Task: estimate the DFT (PBEsol) result for cubic perovskite barium zirconium oxide.
Answer: mean atomic volume 14.6 Å^3/atom
Experiment gives it a volume of 14.73 Å³/atom (diffraction).

Q: What does DFT (PBE) give for Pb3STe2 (space group P-3m1)?
A: The mean atomic volume is 32.4 Å^3/atom.

Task: estimate the PET-OMAD-S (machine-learned potential) result for wurtzite boron nitride (-1.6% [11-20] uniaxial strain).
Answer: mean atomic volume 5.8 Å^3/atom
Experiment gives unstrained BN (F-43m) a volume of 5.91 Å³/atom (diffraction).

Task: estimate the DFT (PBEsol) result for Ta5NbN6 (space group P-6, #174) (+2.4% [11-20] uniaxial strain).
Answer: mean atomic volume 11.4 Å^3/atom

Task: estimate the DFT (PBEsol) result for platinum disulphide (PtS2) (space group Pnnm, #58).
Answer: mean atomic volume 17.6 Å^3/atom
In the lab, PtS2 (P-3m1) shows a volume of 18.26 Å³/atom (diffraction).

Task: estimate the r²SCAN+rVV10 result for tetradymite-type Sb2SeTe2 ((0001)-plane biaxial strain: +3%).
Answer: mean atomic volume 31.8 Å^3/atom
In the lab, unstrained Sb2SeTe2 (R-3m) shows a volume of 30.32 Å³/atom (302 K, diffraction).

Q: What does PBEsol+U give for TaNbO5 (space group P2/m, #10)?
A: The mean atomic volume is 12.3 Å^3/atom.

Q: What does DFT (PBEsol) give for Cu2InAlO4 (space group P-3m1, #164) ((10-10)-plane biaxial strain: -1.5%)?
A: The mean atomic volume is 11.5 Å^3/atom.

Task: estimate the DFT (PBE) result for Ga2Al3BN6 (space group Cm, #8).
Answer: mean atomic volume 10.2 Å^3/atom

Q: What does DFT (PBEsol) give for Rb2MnSe2 (space group Ibam, #72)?
A: The mean atomic volume is 31.7 Å^3/atom.
When it is measured, the volume is 33.13 Å³/atom (diffraction).

Task: estimate the PET-OMAD-S (machine-learned potential) result for PbHfO2S (space group P4/mmm, #123) (at a pressure of 6 GPa).
Answer: mean atomic volume 16.3 Å^3/atom

Task: estimate the DFT (PBEsol) result for ordered Ga0.5Al0.5Bi (space group P3m1, #156) (-2.4% [0001] uniaxial strain).
Answer: mean atomic volume 31.4 Å^3/atom

Q: What does MEAM (force field) give for FeCoNi2 (space group Cm, #8) ((001)-plane biaxial strain: +1%)?
A: The mean atomic volume is 11.4 Å^3/atom.

Task: estimate the r²SCAN+D3(BJ) result for In3Ga2AlAs6 (space group C2).
Answer: mean atomic volume 25.1 Å^3/atom

Q: What does DFT (PBE) give for tetragonal lead(II) titanate (space group P4mm, #99) (+1.2% [100] uniaxial strain)?
A: The mean atomic volume is 14.0 Å^3/atom.
Experimentally, unstrained PbTiO3 (P4mm) has a volume of 12.68 Å³/atom (298 K, diffraction).

Task: estimate the DFT-LDA result for Pb3SnO4 (space group Pm).
Answer: mean atomic volume 17.5 Å^3/atom

Task: estimate the PET-OMAD-S (machine-learned potential) result for face-centered cubic gold ((001)-plane biaxial strain: +0.8%).
Answer: mean atomic volume 17.0 Å^3/atom
Measurements on unstrained Au (Fm-3m) find a volume of 16.88 Å³/atom (293 K, diffraction).

Q: What does DFT (PBE) give for CaMgCuS3 (space group P-6, #174)?
A: The mean atomic volume is 21.0 Å^3/atom.

Q: What does PBE+D3(BJ) give for elemental selenium (Se) (space group Pmma, #51) ((001)-plane biaxial strain: -3%)?
A: The mean atomic volume is 22.3 Å^3/atom.
As measured, unstrained Se (P21/c) has a volume of 29.81 Å³/atom (299 K, diffraction).

Q: What does PET-MAD-S 1.6 (machine-learned potential) give for ordered W0.75Mo0.25O3 (space group P4mm, #99)?
A: The mean atomic volume is 14.0 Å^3/atom.

Task: estimate the DFT-LDA result for Cs2RbGe3I9 (space group P-3m1, #164).
Answer: mean atomic volume 38.8 Å^3/atom

Q: What does PET-OMat-S (machine-learned potential) give for BaSrBi (space group Imm2, #44) ((100)-plane biaxial strain: -3.6%)?
A: The mean atomic volume is 41.4 Å^3/atom.

Q: What does PET-OMat-S (machine-learned potential) give for Al4Cr3C6 (space group R-3m)?
A: The mean atomic volume is 10.2 Å^3/atom.

Q: What does GFN1-xTB (tight binding) give for ordered WS1.25Se0.75 (space group Pm, #6) (Pm configuration, 40% heteroatomic pairs)?
A: The mean atomic volume is 17.6 Å^3/atom.